crystal; symmetry; system; experiment; theory; remark; result
AgAu₃In₃Pd₂; No. 189; neutral In-on-Au antisite defect, 27-atom supercell, referenced to the pure elements; -; DFT-r2SCAN; doubtful; E_f -0.10 eV
O₇P₂Zr; No. 58; (001) face, 5.4 Å thin film; -; HSE03; -; conduction band minimum below the vacuum level 4.63 eV
Hf3TiS3Se5; Pm; -; -; HSE06+D3(BJ); doubtful: it includes the strain energy of another functional's geometry; formation energy -1.58 eV atom⁻¹
As₃CuGe₂; No. 8; S substitutional on As (next to 2 Cu and 2 Ge), substitution level 1/15; -; r²SCAN+SOC; doubtful: it includes the strain energy of another functional's geometry; ΔE_sub -0.06 eV
Ga₂NbV₂; No. 12; neutral Nb-site vacancy, periodic cell with 30 atoms; -; DFT-r2SCAN; -; near-Fermi-level density of states (DOS, window half-width ≈ 0.4 eV) 0.683 states/eV per atom
C₆Hf₃NbTa₂; No. 2; neutral O at an interstitial site, 24-atom supercell, referenced to the pure elements; -; DFT-r2SCAN; -; E_f 1.83 eV
Ni3Al2AgCu9; Cm; -; -; DFT (LDA); doubtful: it includes the strain energy of another functional's geometry; formation energy -0.01 eV atom⁻¹
AgO₂PS₂Zn; No. 5; -; -; DFT-PBEsol; -; static dielectric constant κ 8.5
Co₂MgNb; No. 225; -; -; r²SCAN+rVV10; -; calculated band-gap energy 0.00 eV
L12 Pt3Ag; Pm-3m; (311) surface, 5.9 Å film; -; r²SCAN+SOC; -; E_surf 1.79 J m⁻²
NiPTi₂; No. 11; (100) face, 9.1 Å thin film; -; N12; -; vacuum work function 3.91 eV
Co4Al5Si; C2/m; -; -; DFT-r2SCAN; -; shortest nearest-neighbor distance 2.283 angstrom
BaCa3Se4; P4/mmm; (110) surface, 12.2 Å film; -; DFT-HSE06; -; calculated smallest valence-to-conduction band gap at the same k-point 2.931 eV
Br₂Mn; No. 186; -; "Br2Mn (P-3m1): band gap = 5.1 eV (film, 2 layers, 1.7 K, scanning tunnelling spectroscopy); Br2Mn (trigonal, P-3m1): ordered moment = 5 μB (for Mn, 1.35 K)"; DFT-HSE06; -; "calculated widest gap in the density of states around E_F 4.012 eV; calculated energy separation between the highest filled and lowest empty states 4.012 eV; largest atomic spin magnetic moment 4.567 Bohr magnetons"
Al₅In; No. 123; (110) face, 8.3 Å thin film; -; DFT-PBEsol; doubtful; near-Fermi-level density of states (DOS, window half-width ≈ 0.2 eV) 0.409 states/eV per atom
AlHf₄Ni; No. 124; -; -; PET-OMat-S (machine-learned potential); -; formation energy -0.29 eV atom⁻¹
Ag₅Al₃; No. 115; -; -; DFT-r2SCAN; -; "lattice parameter a 3.974 angstrom; length of lattice vector c 8.288 angstrom"
C₂Ga₂TiZr₅; No. 38; -; -; SevenNet-l3i5 (machine-learned potential); -; "G_H 46.42 GPa; modulus of elasticity (Hill average) 123.3 GPa; highest Γ-point phonon frequency of the simulation cell 530.5 cm^-1; formation energy referenced to the Cmcm phases of Ti₃GaC and Zr₃GaC 4.347 meV/atom; VRH Poisson's ratio 0.328; polycrystalline longitudinal sound velocity 5.341 km s⁻¹"
Sr3CaSe4; Pm-3m; -; -; DFT-PBEsol; -; m_e* 0.37 m0
CuGa₄InO₈; No. 216; neutral Ga-site vacancy, 28-atom supercell, referenced to the pure elements; -; DFT-r2SCAN; -; E_f 5.01 eV
Ga₄Ni₃Sr₃; No. 160; -; -; DFT-r2SCAN; -; average volume per atom 21.3 Å^3/atom
GeSi₅; No. 155; (0001) face, 12.7-Å-thick slab passivated with hydrogen; -; DFT-HSE06; -; calculated band-gap energy 1.27 eV
LaRhSi₂; No. 63; (001) face, 4.2 Å thin film; -; HSE12s+SOC; -; vacuum work function 3.91 eV
ZnReF6; R-3; Al substituting for Zn, 1 in 4; -; DD-RSH-CAM; -; "calculated widest gap in the density of states around E_F 4.618 eV; calculated energy separation between the highest filled and lowest empty states 0.193 eV; M_tot per cell 11 Bohr magnetons; largest atomic spin magnetic moment 1.915 Bohr magnetons"
CrTa₃; No. 123; -; -; optPBE-vdW; -; near-Fermi-level density of states (DOS, window half-width ≈ 0.4 eV) 1.216 states/eV per atom
CrMn3Ni2; Amm2; -; -; DFT-PBEsol; -; "density ρ 8.875 g cm⁻³; avg. NN distance r_NN 2.416 angstrom; lattice parameter a 4.002 angstrom; unit cell dimension b 2.421 angstrom; length of lattice vector c 12.91 angstrom; mean Ni–neighbor distance (12 nearest neighbors) 2.453 angstrom"
BiSbSeTe2; Cm; -; -; DFT-HSE06; -; "calculated widest gap in the density of states around E_F 0.826 eV; calculated energy separation between the highest filled and lowest empty states 0.826 eV"
S₃SeV₄; No. 6; -; -; DFT-r2SCAN; -; "near-Fermi-level density of states (DOS, window half-width ≈ 0.4 eV) 0.814 states/eV per atom; formation energy referenced to the Pnma phases of VS and VSe 16.70 meV/atom"
CoNi₃Pt; No. 107; -; -; DFT-PBEsol; -; formation energy 0.01 eV atom⁻¹
Cu₃GaGe₄La₂; No. 115; neutral Ga-on-Ge antisite defect (site 2 of 3), periodic cell with 30 atoms; -; DFT-HSE06; -; near-Fermi-level density of states (DOS, window half-width ≈ 0.4 eV) 0.216 states/eV per atom
BiPSr₂Zn; No. 36; (100) face, 8.8 Å thin film; -; DFT (LDA); -; ionization potential 3.67 eV
Ga₃RhSr; No. 107; (100) face, 6.5 Å thin film; -; DFT-r2SCAN; -; vacuum work function 3.62 eV